Simulation summary

| Compound | Space group | Functional | Result | measured |
|---|---|---|---|---|
| tetragonal GaPd₃Ca₂Ge₄ | P4̄m2, No. 115 | r²SCAN | bulk modulus 92 GPa | - |
| cubic C₃H₃MnNaO₆ | P2₁3, No. 198 | r2SCAN+U+rVV10 | atomic volume 13.3 Å^3/atom | volume = 14.25 Å³/atom (153 K, diffraction) |
| tetragonal Nb₂TiSi₂ | P4/mbm, No. 127 | r²SCAN | mean Ti Bader volume 11.2 Å^3; mean Nb Bader volume 15.8 Å^3; mean Si Bader volume 17.5 Å^3 | - |
| rhombohedral NiBa₂Po₃O₁₂ | R3̄m, No. 166 | r²SCAN | principal EFG component Vzz at the Ba site -1.21 ×10²¹ V/m²; ηQ(Ba) 0.73; magnitude of CQ(Ba) 6.92 MHz; position of the highest-frequency peak in the barium NQR spectrum 3.75 MHz; principal EFG component Vzz at the Ni site -2.10 ×10²¹ V/m²; ηQ(Ni) 0.39 | - |
| monoclinic PuAgS₂ | P2₁/m, No. 11 | r²SCAN | electron m* (∥ b) 6.4 m0; me* at 14° from c 6.5 m0; electron effective mass at 14° from the normal to the bc plane 21 m0 | - |
| orthorhombic AlGaCa | Pnma, No. 62 | r²SCAN | elastic modulus c11 108 GPa; elastic modulus c12 18.5 GPa; elastic modulus c13 34.2 GPa; elastic modulus c22 105 GPa; elastic modulus c23 52.0 GPa; elastic modulus c33 88.8 GPa | - |
| SrSnN2 | I-42d | r2SCAN shifted to the HSE06 gap | ordinary refractive index at 589 nm 2.53; nc(589 nm) 2.55 | - |
| monoclinic InAc₂Rb₃O₆ | C2/m, No. 12 | r²SCAN | calculated Eg^dir 2.77 eV; calculated energy gap including spin-orbit interaction 2.59 eV | - |
| Cu2Au4Al | I4/mmm | r²SCAN | mean Cu Bader volume 11.5 Å^3; mean Au Bader volume 21.4 Å^3; mean Al Bader volume 6.1 Å^3 | - |
| monoclinic Hf₂TeS₆ | C2/m, No. 12 | r2SCAN+rVV10 shifted to the HSE06 gap | long-wavelength limit of the optical refractive index n∞ 3.09; ε_inf 9.52; n(589 nm) 3.77; birefringence Δn at long wavelengths 0.657; Δn(589 nm) 1.304; direct absorption onset at α = 1 μm⁻¹ 2.23 eV | - |
| HfZrCu2Ge4 | P4mm | r²SCAN | Hf 5d projected DOS at the Fermi level (states/eV per Hf atom) 0.73; Zr 4d projected DOS at the Fermi level (states/eV per Zr atom) 0.80; Cu 3d projected DOS at the Fermi level (states/eV per Cu atom) 0.14; Ge 4s projected DOS at the Fermi level (states/eV per Ge atom) 0.020; Ge 4p projected DOS at the Fermi level (states/eV per Ge atom) 0.26 | - |
| tetragonal ScGe₂TaO₈ | I4̄m2, No. 119 | r²SCAN | average net Bader charge per Sc atom 2.18 e; average net Bader charge per Ge atom 2.47 e; average net Bader charge per Ta atom 3.11 e; average net Bader charge per O atom -1.28 e | - |